Zr3VN4 [R-3m], Ti substituting for V, 1 in 4 by GGA-PBEsol → lattice constant a 3.159 Å, lattice parameter c 30.58 Å, average distance from the dopant site to its 6 nearest neighbors 2.138 Å, lattice volume change on a per-atom basis 0.569 %
BaZnAl3 [I4mm], neutral missing Al atom (4-fold site), 45-atom cell by r²SCAN+SOC → electronic density of states near the Fermi level (within about 0.4 eV) 0.333 states/eV per atom
Ti3In, (10-10) thin film, about 10 Å thick, with Bi for the outermost In by GGA-PBEsol → vacuum work function 4.08 eV
Ti2Sn [P63/mmc], substitutional Be on the Sn site, 1 in 12 by r²SCAN (remark: doubtful) → substitutional energy 1.15 eV
RhPt3Cu12 [P4/mmm] by GGA-PBEsol → formation enthalpy -0.08 eV/atom
HfNb2C3 [P-3m1], substitutional Ta on the Nb site, 1 in 8 by HISS+SOC → electronic density of states near the Fermi level (within about 0.4 eV) 0.225 states/eV per atom
CaPtZn3(110) surface [Cmcm], 10.3 Å film by HSE → computed energy band gap 0.00 eV
Sn2OF5 [C2/m], N substituting for O, 1 in 4 by r²SCAN+rVV10 → net spin magnetization integrated over the cell 1 μ_B, largest local spin magnetic moment μ_spin 0.171 μ_B
ordered Ga0.5Al0.5Te0.25Se0.25S0.5 [Pm] by HSE06+D3 → D_calc 3.816 g cm⁻³, average nearest-neighbor distance 2.415 Å, average bond length from Te to its 3 closest atoms 2.603 Å, average bond length from Se to its 3 closest atoms 2.440 Å
RbIrPoO6 [P312] by r²SCAN+rVV10 → magnetic moment 0.22 μB per atom
B3AlNP3 [Amm2] by MACE-MPA-0 (machine-learned potential) → cell volume per atom 11.9 Å^3/atom
Sn2BiSbSe5(010) surface [Cm], 5.8 Å film by r²SCAN → average nearest-neighbor distance 2.670 Å, film thickness t from the outermost nuclear positions 3.224 Å, shortest interatomic contact 2.558 Å
TiP2O6F2 [P-3m1] by SevenNet-l3i5+D3(BJ) (machine-learned potential) → formation enthalpy -2.60 eV/atom
Co3CuAl2(11-20) surface [P3m1], 3.9 Å film by PBEsol+DMFT → largest paramagnetic-state d-shell local moment at long times 1.070 μ_B, max. d-shell μ_inst 1.653 μ_B, effective mass enhancement 2.810
SrGa5(11-20) surface [P6/mmm], 9.1 Å film by GGA-PBEsol → specific surface energy 0.73 J/m²
ordered Hf0.5Ti0.5NbO4 [Imm2] by r²SCAN → electronic density of states near the Fermi level (within about 0.4 eV) 0.570 states/eV per atom
Sc6Sb5Te [C2/m] by PET-MAD-S 1.6 (machine-learned potential) → formation enthalpy -1.19 eV/atom
Y2IrSi2 [P4/mbm], (100) surface, 12.9 Å film by HSE → electronic density of states near the Fermi level (within about 0.2 eV) 0.477 states/eV per atom
Sr2IrAuIn4 [Amm2] by r²SCAN → cell volume per atom 25.0 Å^3/atom
La2Ir2Cu [C2/m], neutral missing Cu atom, 30-atom cell by r²SCAN+SOC → electronic density of states near the Fermi level (within about 0.4 eV) 0.594 states/eV per atom
Ba4GaTaO8 [Cmmm] by HISS → computed largest energy gap near the Fermi level 5.469 eV, computed occupied-unoccupied gap 5.469 eV
MoAl [Fd-3m], (110) surface, 6.5 Å film by SevenNet-l3i5 (machine-learned potential) → specific surface energy 1.77 J/m²
SnSe3(100) surface [P21/m], 11.2 Å film by HSE → computed Eg (direct) 0.653 eV
rock-salt CrN [Fm-3m] by HSE (remark: not the ground state) → electronic density of states near the Fermi level (within about 0.4 eV) 0.044 states/eV per atom, spin polarization ratio near the Fermi energy 84.29 %, largest local spin magnetic moment μ_spin 2.681 μ_B; vs experiment: ordered moment = 2.4 μB (for Cr, in the orthorhombic phase below the Néel point, by neutron diffraction)